| compound | space group | case | measured | theory | remark | result |
|---|---|---|---|---|---|---|
| Zr5C2N3 | C2/m | - | - | r2SCAN meta-GGA | - | DOS within ~0.2 eV of EF 0.237 states/eV per atom |
| TaB | Fm-3m | - | - | RPBE | without LO-TO splitting | highest optical phonon frequency at Γ 573 cm⁻¹ |
| TaWMo2 | P2/m | (001)-plane biaxial strain: +1% | - | PET-OMAD-S (machine-learned potential) | - | volume per atom 16.1 A^3/atom |
| PtPd2Ni3Si3 | Amm2 | +3.38% shear, axes [010] and [001] | - | DFT (PBE) | - | DOS within ~0.2 eV of EF 0.251 states/eV per atom; E_strained − E_unstrained 2.716 meV/atom; shear stress component 2.048 GPa |
| NaO3Br | P213 | on the lattice of NaO3Cl | unstrained NaO3Br (NaClO3 structure, P213): static permittivity 5.96 (single crystal, 298 K) | DFT (PBEsol) | - | static dielectric constant ε0 6.5 |
| AuPtCd2Pb2 | F222 | - | - | SevenNet-l3i5 (machine-learned potential) | - | bulk modulus B 52 GPa |
| TaReS2Se2 | R3m | - | - | optB88-vdW | - | theoretical band gap 0.00 eV |
| MoSi3C4 | P3m1 | - | - | DFT (PBEsol) | - | volumetric mass density 4.328 g cm⁻³; average nearest-neighbor distance ⟨dNN⟩ 1.903 Å; unit-cell edge length a 3.089 Å; lattice parameter c 10.60 Å; average distance from the Mo site to its 4 nearest neighbors 2.037 Å |
| ZnP4 (zinc tetraphosphide) | P41212 | -1.2% [100] uniaxial strain | - | MACE-MPA-0 (machine-learned potential) | - | E_strained − E_unstrained -0.609 meV/atom; uniaxial stress (tension positive) -1.039 GPa |
| La2Ru6SiGe3 | P-6m2 | (0001)-plane biaxial strain: -3.6% | - | DFT (PBEsol) | - | perpendicular strain ε⊥ along the (0001) normal 3.363 % |
| Cs2CaCl4 | I4/mmm | - | - | DFT-LDA | - | E_form -2.56 eV/atom |
| In2AlAs3 | I-4m2 | - | - | r2SCAN meta-GGA | - | bulk modulus B 64 GPa |
| MoWSe2Te2 | P-6m2 | - | - | DFT (PBE) | - | electron effective mass 0.71 m_e |
| 3C-silicon carbide | F-43m | at a pressure of 12 GPa | - | DFT (PBEsol) | - | enthalpy relative to the P63mc phase (form 1) 1.56 meV/atom |
| In4Se3S | R3m | - | - | PET-OMat-S+D3(BJ) (machine-learned potential) | - | E_form -0.51 eV/atom |
| Nb2O2F3 | C2/c | (001)-plane biaxial strain: +3% | unstrained Nb2O2F3 (C2/c): volume 12.79 Å³/atom (296 K, diffraction) | DFT (PBEsol) | - | volume per atom 13.2 A^3/atom |